Computed values

Formula, Space group, Case, Theory, Remark, Result, expt.
cubic SrTiO3, Pm-3m, +0.8% biaxial strain in the (110) plane, PET-OMAD-S (machine-learned potential), without LO-TO splitting, ω_max(Γ) 517 cm^-1, "unstrained SrTiO3 (cubic perovskite, Pm-3m): highest zone-centre phonon = 546 cm⁻¹ (earlier experimental reports)"
HfSi2C2Sn, No. 156, -, r2SCAN, -, DOS near EF (about ±0.4 eV) 0.275 states/eV per atom, -
Cu3AgCl4, P-43m, -, LDA, -, harmonic average of the effective mass of holes over crystal directions 0.802 m0, -
SnSi5C6, No. 146, -, PBE+D3(BJ), -, harmonic average of the effective mass of holes over crystal directions 0.653 m0, -
In4NPAs2, P1, P1 order with 50% unlike pairs, PET-OMat-S (machine-learned potential), -, relative energy taking the Cm atomic ordering with 46% unlike-species pairs as zero -8.204 meV/atom, -
ordered Sc0.625In0.25Ga0.125N, No. 8, uniaxial strain ∥ [100]: -0.75%, PBEsol, -, cell length a 20.70 angstrom; b-axis length 3.186 angstrom; length of lattice vector c 5.508 angstrom; calculated density 5.844 g/cm^3; avg. NN distance rNN 2.211 angstrom; shortest N nearest-neighbour distance 2.167 angstrom, -
InCu2ScO4, No. 164, (0001)-plane biaxial strain: +1%, PBE, -, ΔE vs. the undeformed cell 1.632 meV/atom; mean in-plane stress (negative in compression) 1.886 GPa, -
Al3PAs2, No. 119, -, SevenNet-l3i5 (machine-learned potential), -, mean atomic volume 22 Å3/atom, -
Li2Cu2NCl, Immm, +1.5% biaxial strain in the (010) plane, PBEsol, -, longest Li bond length in the first coordination shell 2.027 angstrom; relative change in the (010) interplanar spacing -0.779 %, -
NaGaSe2, -, sheet, PBEsol, doubtful, work function 5.4 eV, -
ordered AuGa0.25Al1.75, No. 160, -, MACE-MPA-0 (machine-learned potential), without LO-TO splitting, ω_max(Γ) 274 cm^-1, -
NbBiLi2O6, No. 146, -, PBE, doubtful, harmonic average of the effective mass of holes over crystal directions 2.438 m0, -